Computed values

[hybrid DFT (HSE06)] CdGaAsSe (R3m): computed electronic band gap = 0.98 eV
[DFT (PBEsol)] Ca2NCl (R-3m): enthalpy of formation = -1.67 eV atom⁻¹
[DFT (PBEsol)] delafossite PdCoO2, uniaxial [0001] strain of +1%: near-Fermi-level density of states (DOS, window half-width ≈ 0.2 eV) = 0.175 states/eV per atom, mean Fermi speed = 4.937 10⁵ m/s, free-carrier plasma energy averaged over all directions = 3.507 eV, free-carrier plasma energy in the ab plane = 4.286 eV, (ρλ)_avg over directions = 22.53 10⁻¹⁶ Ω m², bulk resistivity × MFP, basal plane = 15.11 10⁻¹⁶ Ω m² [measured: PdCoO2 (R-3m): plasma energy 0.285 eV (along c, at room temperature, from a fit to reflectance spectra, on a single crystal); unstrained PdCoO2 (R-3m): plasma energy 4.09 eV (single crystal, in the basal plane, Drude fit to the optical conductivity)]
[WC] NaAsSe2 (R-3m) (remark: doubtful): orientationally averaged effective hole mass (harmonic average) = 0.564 m₀
[HSE12s+SOC] NbTa2Mo (Fm-3m): computed electronic band gap = 0.00 eV
[HSE12] Cu3Sn4 (C2/m), +2.25% shear, axes [100] and [010]: computed electronic band gap = 0.00 eV
[HSE03+SOC] Sc2SiTe (R-3m), +1% biaxial strain in the (10-10) plane: volume = 23.3 Å^3/atom
[DFT (r2SCAN)] Sr2Ni3 (P-3m1): near-Fermi-level density of states (DOS, window half-width ≈ 0.2 eV) = 0.819 states/eV per atom
[r2SCAN+D3(BJ)-ATM] Cs3Li3P2 (R-3m), keeping the Cs3Li3As2 lattice: computed E_g (direct) = 2.021 eV
[HSE06+BSE] ZnGeO3 (Amm2): 589 nm refractive index with excitonic contributions included = 1.842
[MACE-MPA-0 (machine-learned potential)] CuZrP2 (P4/nmm): elastic modulus C44 = 48.64 GPa, Poisson's ratio from the Hill-averaged bulk and shear moduli = 0.316, longitudinal sound velocity v_l (polycrystalline) = 6.055 km/s, polycrystalline transverse sound velocity = 3.138 km/s, Debye temperature from elastic constants = 423.9 K
[hybrid DFT (HSE06)] Cu2InBTe2Se2 (P1): frequency of the highest optical mode at Γ in the computed cell = 545.2 cm⁻¹, excess enthalpy over a mechanical mixture of I-4 Cu2InBSe4 and I-4 Cu2InBTe4 = 14.25 meV atom⁻¹
[DFT (PBEsol)] InGa3Al2N6 (Pmm2): ε(0) = 10.4
[r2SCAN+rVV10] ZrWN (P31m): near-Fermi-level density of states (DOS, window half-width ≈ 0.2 eV) = 0.299 states/eV per atom
[DFT (LDA)] Ag2SeO4 (Fddd), on the lattice of Ag2SO4: computed E_g (direct) = 0.529 eV
[HSE12] Ag2ZnGeS2Se2 (Fmm2): computed E_g (direct) = 1.418 eV
[MACE-MPA-0+D3(BJ) (machine-learned potential)] KNaBa2Br6 (R3): elastic modulus C44 = 4.98 GPa, Poisson's ratio from the Hill-averaged bulk and shear moduli = 0.371, longitudinal sound velocity v_l (polycrystalline) = 2.337 km/s, polycrystalline transverse sound velocity = 1.059 km/s, Debye temperature from elastic constants = 105.1 K
[SOGGA] zinc-blende ZnSe (F-43m), -1.5% uniaxial strain along [001] (remark: without LO-TO splitting): maximum zone-center phonon frequency (no LO-TO splitting) = 215 cm⁻¹ [measured: unstrained ZnSe (zinc blende, F-43m): highest zone-centre phonon 205 cm⁻¹ (powder, 300 K, Raman scattering)]
[RPA@r2SCAN] TaAu3 (P-6m2): enthalpy of formation = 0.00 eV atom⁻¹
[AM05] GaAl2BN4 (I-42m), at 9 GPa: computed E_g (direct) = 3.046 eV
[MS2] Mo2B3 (Imm2): volume = 9.6 Å^3/atom
[hybrid DFT (HSE06)] MoHf2C3 (P3m1) (remark: without LO-TO splitting): maximum zone-center phonon frequency (no LO-TO splitting) = 716 cm⁻¹
[DFT (r2SCAN)] K2Li2ZrTe4 (C222): orientationally averaged effective hole mass (harmonic average) = 0.671 m₀
[optPBE-vdW] Nb2AuC (R3m): enthalpy of formation = -0.45 eV atom⁻¹
[PET-OMat-S (machine-learned potential)] ErAl2 (P6/mmm) (remark: without LO-TO splitting): maximum zone-center phonon frequency (no LO-TO splitting) = 346 cm⁻¹
[hybrid DFT (HSE06)] HfNbC2 (R3m), keeping the TiNbC2 lattice: near-Fermi-level density of states (DOS, window half-width ≈ 0.2 eV) = 0.355 states/eV per atom, mean Fermi speed = 4.249 10⁵ m/s
[AM05+U] BaTiV2O8 (C2/m): computed E_g (direct) = 2.857 eV
[DFT (PBEsol)] MgInAlS4 (I-4): computed electronic band gap = 2.43 eV
[DFT (PBEsol)] Cs2SrCaBr6 (Fm-3m): volume = 38.5 Å^3/atom
[DFT (LDA)] ScTi (P-3m1), 2 + 2 superlattice (remark: doubtful): net magnetization = 0.00 μB per atom
[PBEsol on HSE06 bands+SOC] LiYPdGe (F-43m): directionally averaged electron mobility at 300 K = 116.0 cm² V⁻¹ s⁻¹, Tr(μ_h)/3 at T = 300 K = 327.1 cm² V⁻¹ s⁻¹
[hybrid DFT (HSE06)] Hf2ZrZn3Al6 (C2/m): longitudinal sound velocity v_l (polycrystalline) = 5.780 km/s, polycrystalline transverse sound velocity = 3.559 km/s, Debye temperature from elastic constants = 457.7 K